Simulation summary

According to hybrid DFT (HSE06), AgZn2InTe4 (I-42m) has an enthalpy of formation of -0.51 eV/atom.
According to r²SCAN+rVV10, CaBi2Cl2 (R-3m) has an enthalpy of formation of -1.61 eV/atom.
At the DFT (r2SCAN) level, NaSrSb (F-43m) shows an enthalpy of formation of -0.98 eV/atom.
According to DFT (PBEsol), lithium chromate (I-42d) has an enthalpy of formation of -2.06 eV/atom. In experiments on Li2CrO4 (R-3), the formation enthalpy is -1389 kJ/mol (298.15 K, National Bureau of Standards evaluation of thermochemical measurements).
At the DFT (r2SCAN) level, CrFe2SnGe2 (Amm2) shows an enthalpy of formation of 0.07 eV/atom.
According to r²SCAN+rVV10, TeBr2Cl2 (I-42m) has an enthalpy of formation of -0.60 eV/atom.
At the DFT (r2SCAN) level, Cu3MoO6 (P-1) shows an enthalpy of formation of -1.26 eV/atom.
According to DFT (PBE), Cs8S3 (Pm-3m) has an enthalpy of formation of -0.78 eV/atom.
According to DFT (PBE), ZrVW (P3m1) has an enthalpy of formation of -0.05 eV/atom.
At the r²SCAN+rVV10 level, AuNbI6 (Cc) shows an enthalpy of formation of -0.38 eV/atom.
According to r²SCAN+rVV10, Bi2Cu2O5Br (P4/mmm) has an enthalpy of formation of -0.95 eV/atom.
According to DFT (PBE), Cs4TlMnS4 (I222) has an enthalpy of formation of -0.88 eV/atom.
According to DFT (r2SCAN), RhPt3Zn4 (P4/mmm) has an enthalpy of formation of -0.57 eV/atom.
At the HSEsol level, CsInSnCl6 (P21/c) shows an enthalpy of formation of -1.43 eV/atom.
At the DFT (r2SCAN) level, NaAuHfF6 (P-6) shows an enthalpy of formation of -3.00 eV/atom.
According to r²SCAN+U, CaNiV2O5 (C2221) has an enthalpy of formation of -2.42 eV/atom.
At the DFT (r2SCAN) level, NaOsO3 (R-3) (NM calculation) shows an enthalpy of formation of -1.35 eV/atom.
At the DFT (r2SCAN) level, Ca3Os2Tc2O12 (P1) shows an enthalpy of formation of -2.05 eV/atom.
According to DFT (r2SCAN), Cs3PbO3I (P63/m) has an enthalpy of formation of -1.42 eV/atom.
At the DFT (r2SCAN) level, SrMnCuP2 (P3m1) shows an enthalpy of formation of -0.77 eV/atom.
At the r²SCAN+U+rVV10 level, GaVCl3 (Cmcm) shows an enthalpy of formation of -1.21 eV/atom.
At the DFT (r2SCAN) level, Ru2Ir2B3 (P63/mmc) shows an enthalpy of formation of -0.26 eV/atom.
According to DFT (r2SCAN), Ho3RhAu2Cd3H3 (P-62m) has an enthalpy of formation of -0.54 eV/atom.
According to r²SCAN+rVV10, TiCCl5F3 (P-1) has an enthalpy of formation of -1.70 eV/atom.